First-principles data

We ran DFT (PBEsol) on tetragonal Au3PTe4 [No. 121] and found that its volume is 29.0 Å³ per atom.
When Fe0.5Ni0.5 (alloy, Fm-3m) is measured, the saturation moment per atom is 1.56 μB (single crystal, 300 K, disordered, volume magnetization). When orthorhombic NiFe [No. 69] is calculated with optB86b-vdW, the magnetic moment is 1.55 μB per atom.
We ran DFT (PBEsol) on trigonal Ru3Co6Cu5 [No. 156] and found that its lattice constant a is 2.555 Å, its lattice constant c is 28.48 Å, its density is 10.05 g/cm³ and its mean distance to the nearest neighbour is 2.478 Å.
We ran SevenNet-l3i5 (machine-learned potential) on trigonal SnSi2Ge3 [No. 156] and found that its lowest optical phonon at the zone centre (negative if imaginary) is 53.27 cm⁻¹.
When Pd2Ni2SeSTe2 [P3m1] is calculated with DFT (PBE), the volume is 18.3 Å³ per atom.
When monoclinic LuInTa2O8 [No. 3] (ε_biax = +1.5% in the (001) plane) is calculated with rSCAN, the calculated smallest direct gap is 4.263 eV.
When Ir (Fm-3m) is measured, the volume is 14.15 Å³/atom (diffraction). We ran DFT (PBEsol) on hcp Ir [P63/mmc] and found that its volume is 14.1 Å³ per atom.
When unstrained ZnO (P63mc) is measured, the band gap is 3.37 eV (300 K). We ran r2SCAN meta-GGA on wurtzite zinc(II) oxide (under uniaxial strain of -2% in the [0001] direction) and found that its calculated band gap is 1.20 eV.
We ran DFT-LDA on orthorhombic BaSrHfTiO6 [No. 25] (ε_biax = -3% in the (001) plane) (remark: without LO-TO splitting) and found that its highest zone-center phonon is 910 cm⁻¹.
We ran PBE0 on double perovskite Cs2AgInF6 [Fm-3m] and found that its calculated smallest direct gap is 4.796 eV.
We ran DFT (PBE) on orthorhombic AuCo9In2 [No. 65] (pressure: 6 GPa) and found that its volume is 12.6 Å³ per atom.
When orthorhombic ordered Mg0.25Zn0.75O [No. 25] is calculated with revPBE (remark: doubtful), the hole mass (harmonic mean over directions) is 0.662 m_e.